CHF3 (P63), at 8 GPa; LDA; volume: 8.0 Å³/atom
phosphorus (R-3m), at 6 GPa; r2SCAN+D3(BJ); volume: 19.0 Å³/atom; vs lab value: P (Cmce) at ambient pressure: volume = 19.03 Å³/atom (293 K, diffraction)
Ga2InSe4 (Pm), on the lattice of InGa2S4; rev-vdW-DF2; density of states within about 0.4 eV of the Fermi level: 0.184 states/eV per atom
Lu3IrO6 (R-3); MACE-MPA-0 (machine-learned potential); energy of formation: -3.03 eV/atom
Al3InN3Sb (Cm); GGA-PBEsol; volume: 15.7 Å³/atom
ZnSn2MgTe4 (P2/m); WC; energy of formation: -0.39 eV/atom
Pt3Si4 (C2/m); MACE-MPA-0 (machine-learned potential); shear modulus (Hill average): 36.68 GPa; Young's modulus (Hill average): 102.7 GPa; elastic constant C11: 191.4 GPa; elastic constant C12: 154.4 GPa; elastic constant C13: 123.4 GPa; elastic constant C33: 390.0 GPa
WZn7 (Fm-3m); GGA-PBEsol; density of states within about 0.2 eV of the Fermi level: 0.263 states/eV per atom; shear modulus (Hill average): 54.03 GPa; Young's modulus (Hill average): 141.9 GPa; elastic constant C11: 169.2 GPa; elastic constant C12: 105.5 GPa; elastic constant C44: 77.00 GPa
ScHf2Mg2 (I4/mmm); MS2; volume: 21.8 Å³/atom
C5H8Se3 (C2/c); SevenNet-l3i5+D3(BJ) (machine-learned potential) (remark: without LO-TO splitting); top optical phonon: 3001 cm-1
β-Ga2Se3 (Cc), +1.8% shear strain between [100] and [010]; GLLB-SC; hole mass (harmonic mean over directions): 0.415 m_e
Zn6ScY (P4/mmm); WC; energy of formation: -0.25 eV/atom
niobium gallium carbide MAX phase (P63/mmc), +1% uniaxial strain along [0001]; BEEF-vdW; density of states within about 0.2 eV of the Fermi level: 0.446 states/eV per atom; energy relative to the unstrained cell: 0.876 meV/atom; uniaxial stress, positive in tension: 1.925 GPa
MgLiAsO4 (I-4); SevenNet-0 (machine-learned potential); volume: 13.7 Å³/atom
NiMoCl6 (R-3); HSE; elastic constant C33: 82.12 GPa; elastic constant C44: 29.58 GPa; largest spin moment on one atom: 1.666 μB; Poisson's ratio (Hill average): 0.198; longitudinal speed of sound in a polycrystal: 4.338 km/s; transverse speed of sound in a polycrystal: 2.663 km/s
Au2CuAlTe4 (Aem2), at 0.5 GPa; PET-OMat-S (machine-learned potential); volume: 29.0 Å³/atom
Au2Li7 (P-31m); GGA-PBEsol; density of states within about 0.2 eV of the Fermi level: 0.336 states/eV per atom
SnGe6Se3Te4 (R3m), +0.75% biaxial strain in the (0001) plane; r2SCAN+rVV10 (remark: doubtful); mean electron mass: 0.20 m_e
AgBi3As2Te2 (P-4m2); LDA; density of states within about 0.2 eV of the Fermi level: 0.359 states/eV per atom
TiSc2N3 (Cmmm); r2SCAN+D3(BJ) (remark: doubtful); energy relative to the I4/mmm order: 4.791 meV/atom
Ca2NiCd3Ga4 (P-4m2); HSE (remark: doubtful: it includes the strain energy of another functional's geometry); energy of formation: -0.22 eV/atom
Ge6H14O5 (C2), at 3 GPa; HSE06+D3 (remark: doubtful); hole mass (harmonic mean over directions): 1.519 m_e
InGa3Al3P7 (R3m); r²SCAN; volume: 21.1 Å³/atom
CuNiCo (I4mm); LDA; net moment: 0.71 μB/atom
Pb3CdSe2Te2 (R-3m), +1.5% biaxial strain in the (11-20) plane; GGA-PBEsol; mean electron mass: 0.15 m_e
K2AgF3 (P-3m1); WC; bulk modulus: 44 GPa
ordered Rb0.4Na0.6Br (C2/m), +1% uniaxial strain along [001], other dimensions held; GGA-PBEsol; hole mass (harmonic mean over directions): 1.270 m_e; energy relative to the unstrained cell: 0.149 meV/atom; uniaxial stress, positive in tension: 0.275 GPa
SrPdS2O (Cmcm); GGA-PBEsol; density of states within about 0.2 eV of the Fermi level: 0.482 states/eV per atom
AlMn3Cr2 (P4/mmm), -0.75% biaxial strain in the (100) plane; MACE-MPA-0 (machine-learned potential); energy relative to the unstrained cell: 1.348 meV/atom; mean in-plane stress, positive in tension: -2.464 GPa
RhV4Nb (F-43m); PET-MAD-S 1.6 (machine-learned potential); volume: 14.1 Å³/atom
GaSrB2O6 (R-3); MACE-MPA-0 (machine-learned potential); lowest optical phonon at the zone centre (negative if imaginary): 100.2 cm⁻¹
ordered Ge0.5Si0.5O2 (C2221), +0.5% biaxial strain in the (010) plane; GGA-PBEsol; lattice constant a: 7.111 Å; lattice constant b: 7.072 Å; lattice constant c: 7.049 Å; density: 3.086 g/cm³; mean distance to the nearest neighbour: 1.649 Å; shortest distance from O to its first shell of neighbours: 1.630 Å